Formula  Space group  measured  Functional  Result
Ba₃GaI₂  C2/m  -  r2SCAN+rVV10  formation energy from the elements -1.23 eV/atom
AgCu5Cl12  P-1  -  r2SCAN+U+rVV10  E above hull 19 meV per atom; density 3.69 g/cm³
NbN (niobium nitride)  P6̄2m  -  r2SCAN  niobium 4d occupation number per atom 3.5; band center ε_4d − EF of occupied Nb states -4.33 eV; nitrogen 2p occupation number per atom 4.0; band center ε_2p − EF of occupied N states -5.84 eV
Ca[B(OH)4]2  P-1  -  HSE06  calculated direct band gap 7.83 eV; calculated electronic band gap Eg with SOC included 7.74 eV
γ-Ca2SiO4  Pnma  Ca2SiO4 (P21/c): bulk modulus 103 GPa (powder)  r2SCAN  bulk modulus B 99 GPa
BaZnMo₂O₈  P3̄m1  -  r2SCAN  electron band mass 5.50 m0
MgTiIr₂  P4/mmm  -  r2SCAN  450 nm reflectance 51 %; 550 nm reflectance 55 %; 633 nm reflectance 57 %; 650 nm reflectance 56 %
SnP2O7  P21/c  -  r2SCAN  avg. Bader vol. (Sn) 9.3 Å^3; avg. Bader vol. (P) 2.7 Å^3; avg. Bader vol. (O) 16.3 Å^3
C15H18O2  P-1  -  r2SCAN + SOC  SOC-induced valence-band spin splitting 0.00 meV; valence-band spin-splitting coefficient α 0.00 eV Å; conduction band spin-splitting energy 0.00 meV; k-linear conduction-band spin-splitting coefficient 0.00 eV Å
CaLaPd₁₀  Pmmm  -  r2SCAN  σ_abs/V for a small spherical nanoparticle in water at λ = 400–700 nm 17 μm²/μm³; σ_abs/V for a small spherical nanoparticle in water at λ = 700–1350 nm 4.6 μm²/μm³
Mn₂Pd₃Ag  P4/mmm  -  r2SCAN  largest spin magnetic moment in an atom-centered sphere 4.09 Bohr magnetons
La3Ir3O11  Pn-3  -  r2SCAN  oxygen 2p occupation number per atom 4.8; band center ε_2p − EF of occupied O states -4.07 eV